Simulation summary

[PET-OMat-S (machine-learned potential)] Li2La2In11Ga [Fmm2]: B0 = 44 GPa
[GFN1-xTB (tight binding)] In2Ga4P3As3 [Cm]: B0 = 67 GPa
[DFT-PBEsol] Sr2ScVO6 [I4/m]: B0 = 167 GPa
[PET-MAD-S 1.6 (machine-learned potential)] In4AsP3 [P-43m]: B0 = 62 GPa
[DFT-PBEsol] TaNbN [P4/nmm]: B0 = 276 GPa
[DFT-PBE] BaCa2NSb [P4/mmm]: B0 = 48 GPa
[DFT-PBEsol] In5AlAs4P2 [Pmm2]: B0 = 62 GPa
[PET-MAD-S 1.6 (machine-learned potential)] In5PAs4 [I-4m2]: B0 = 57 GPa
[DFT-PBEsol] gamma-copper(I) iodide [F-43m]: B0 = 49 GPa [measured: bulk modulus 35.5 GPa]
[PET-OMat-S (machine-learned potential)] FeRuZnGe [I4/mmm]: B0 = 135 GPa
[GFN1-xTB (tight binding)] GaAl4As4P [I-4]: B0 = 66 GPa
[SevenNet-0 (machine-learned potential)] LiSbTe2 [P-421m] (remark: doubtful: it relaxed to a cell whose proportions differ from the given one's by over 8%): B0 = 22 GPa
[MACE-MPA-0+D3(BJ) (machine-learned potential)] MoSeTe [P63mc]: B0 = 49 GPa
[DFT-PBEsol] ScInN2 [P4/mmm]: B0 = 194 GPa
[DFT-PBE] CoCu2 [Fm-3m]: B0 = 105 GPa
[PET-OMat-S (machine-learned potential)] YSc2N3 [C2/m]: B0 = 173 GPa
[PET-OMat-S+D3(BJ) (machine-learned potential)] Cd6Mg5HgS6Te6 [P31m]: B0 = 44 GPa
[DFT-PBEsol] ZrC [P63/mmc]: B0 = 234 GPa [measured: ZrC (Fm-3m): bulk modulus 220 GPa (single crystal, 298 K)]
[GFN1-xTB (tight binding)] Sn2Si5Ge [P3m1]: B0 = 67 GPa
[MACE-MPA-0 (machine-learned potential)] RhCo [P-6m2]: B0 = 226 GPa
[PET-OMat-S (machine-learned potential)] Hf5Nb3C8 [P4/mmm]: B0 = 251 GPa
[MACE-MPA-0 (machine-learned potential)] FeCu [P4/mmm]: B0 = 149 GPa
[PET-OMAD-S (machine-learned potential)] K2Ba3SrCa2 [R3m]: B0 = 10 GPa
[PET-OMAD-S (machine-learned potential)] AgInTe2 [R3m]: B0 = 40 GPa [measured: AgInTe2 (I-42d): bulk modulus 34.01 GPa (powder)]